Calculated properties

* tetragonal perovskite potassium niobium oxide: MACE-MPA-0+D3(BJ) (machine-learned potential) average volume per atom 13.3 Å^3/atom [experiment: volume = 12.98 Å³/atom (diffraction)]
* niobium germanide Nb<sub>7</sub>Ge (I4/mmm, no. 139): PBEsol average volume per atom 17.1 Å^3/atom
* potassium palladium fluoride KPdF<sub>6</sub> (R-3m, no. 166): MACE-MPA-0 (machine-learned potential) average volume per atom 17.7 Å^3/atom
* strontium calcium titanium oxide SrCa<sub>3</sub>Ti<sub>4</sub>O<sub>12</sub> (Amm2, no. 38): MACE-MPA-0+D3(BJ) (machine-learned potential) average volume per atom 11.4 Å^3/atom
* VFeCoGa intermetallic (F-43m, no. 216), uniaxial [001] strain of +1.6%: MS1 average volume per atom 11.6 Å^3/atom
* thoreaulite (Ta<sub>2</sub>SnO<sub>6</sub>): PET-OMAD-S (machine-learned potential) average volume per atom 12.9 Å^3/atom [experiment: Ta2SnO6 (Cc): volume = 12.85 Å³/atom (diffraction)]
* Ti<sub>3</sub>Co<sub>7</sub> intermetallic (C2/m, no. 12), under an applied pressure of 5 GPa: PBEsol average volume per atom 11.0 Å^3/atom
* C8 Si5 Ta3 (P3m1, no. 156): r2SCAN average volume per atom 11.8 Å^3/atom
* Cu2 Rb2 S1 Te1 (Amm2, no. 38), uniaxial [010] strain of -3%: PET-MAD-S 1.6 (machine-learned potential) average volume per atom 33.6 Å^3/atom
* Li<sub>2</sub>ZnSn intermetallic (F-43m, no. 216): r2SCAN average volume per atom 16.9 Å^3/atom [experiment: Li2ZnSn (Fm-3m): volume = 18.38 Å³/atom (diffraction)]
* yttrium silicide YSi<sub>3</sub> (Cmcm, no. 63), under an applied pressure of 2 GPa: LDA average volume per atom 17.6 Å^3/atom
* yttrium ruthenium silicide YRu<sub>3</sub>Si<sub>2</sub> (P6/mmm, no. 191), ε<sub>biax</sub> = +2% in the (10-10) plane: PBEsol average volume per atom 16.0 Å^3/atom